Simulation summary

In experiments on Bi2Ga4O9 (Pbam), the volume is 12.95 Å³/atom (300 K, diffraction). We ran rev-vdW-DF2 on Bi2Ga4O9 (Pbam) and found that its volume is 13.3 Å³/atom.
When SmCrO3 (Pnma) is measured, a = 3.812 Å (perovskite, cubic or pseudocubic perovskite cell, on the paper's own axes). We ran HSE06 on orthorhombic SmCrO3 and found that its unit-cell edge length a is 5.522 angstrom, its b-axis length is 7.626 angstrom and its c is 5.336 angstrom.
As measured, BiSCl (Pnma) has a formation enthalpy of -0.717 eV per atom (give or take 0.023, at 298 K, from decomposition pressures). When demicheleite-(Cl) (BiSCl) (Pnma) is calculated with RPBE (remark: it relaxed far from the starting structure), the formation energy is -0.64 eV/atom.
In the lab, MgF2 (P42/mnm) shows a = 4.621, c = 3.05 Å (sellaite, rutile type, 291 K, X-ray diffraction). We ran PBEsol on rutile MgF2 and found that its unit-cell edge length a is 4.641 angstrom.
Measurements on Tl2S (R-3) find a formation enthalpy of -97.1 kJ/mol (298 K). We ran RPBE on Tl2S (R3) and found that its formation energy is -0.40 eV/atom.
Experiment gives CaTiSiO5 (sphene) a formation enthalpy of -2603.3 kJ/mol (298 K). When titanite (CaTiSiO5) (C2/c) is calculated with PBE+D3, the formation energy is -3.11 eV/atom.
We ran vdW-DF3-opt2 on monoclinic WO2 and found that its W spin moment is 0.00 Bohr magnetons.
Experiment gives BiSI (Pnma) a band gap of 1.59 eV. When demicheleite-(I) (BiSI) (Pnma) (on the r2SCAN+rVV10 structure) is calculated with G₀W₀@r2SCAN, plus r2SCAN's shift by spin-orbit coupling, the computed VBM–CBM gap is 1.91 eV.